Formula & Space group & System & Functional & Remark & Result & measured \\
\hline
double perovskite La$_2$MgTiO$_6$ & - & - & HSE & - & mean atomic volume 12.2 Å3/atom & volume 12.10 Å³/atom (diffraction) \\
LiPrCo$_{26}$Ni$_{14}$Al$_4$B$_{12}$ (0001) surface & R3m, rhombohedral & - & RPBE & - & ΔE_H (RPBE) -0.46 eV & - \\
PtSn3O8 & Pmn21 & - & r2SCAN+rVV10 & the crystal is unstable & energy required to liberate one O$_2$ molecule 1.58 eV per molecule & - \\
Sr2Pa2O7 & P21 & - & r²SCAN & - & mean atomic volume 16.9 Å3/atom & - \\
ScMoGe & I4/mmm, tetragonal & - & r²SCAN & - & net magnetic moment μ 0.00 μB per atom & - \\
NaSrRu$_3$As$_3$ & P4/nmm, tetragonal & - & r2SCAN+rVV10 & - & mean atomic volume 19.3 Å3/atom & - \\
Cs$_4$Li$_3$MgSbTe$_3$ (0 0 1) surface & C2/m, monoclinic & - & HSE06, as a correction to r2SCAN+rVV10 & - & ionization energy I from DFT-HSE06 2.14 eV; depth of the HSE06 conduction band edge below the vacuum level at the most stable surface 0.00 eV & - \\
CdBrCl (1 0 0) surface & Pnma, orthorhombic & - & r2SCAN+rVV10 & - & ionization potential (semilocal DFT) 7.76 eV; electron affinity (semilocal DFT) 4.61 eV & - \\
WSeS & Pnma, orthorhombic & - & r²SCAN & - & mean atomic volume 20.6 Å3/atom & - \\
CsY2AuO4 & P-3m1 & - & r²SCAN & - & mass density 6.77 g/cm3; decomposition energy (negative if stable) 110 meV/atom; cohesive energy (E$_{coh}$) 5.61 eV/atom & - \\
NiPd$_3$Si$_4$ & P2$_1$/m, monoclinic & V$_{Ni}^{0}$, under nickel-rich conditions & r²SCAN & - & formation energy 1.86 eV & - \\
Mg$_5$InAl$_9$Te$_{20}$ & I$\bar{4}$, tetragonal & - & r2SCAN+rVV10 & - & mass density 4.44 g/cm3; decomposition energy (negative if stable) 9 meV/atom; cohesive energy (E$_{coh}$) 3.40 eV/atom & - \\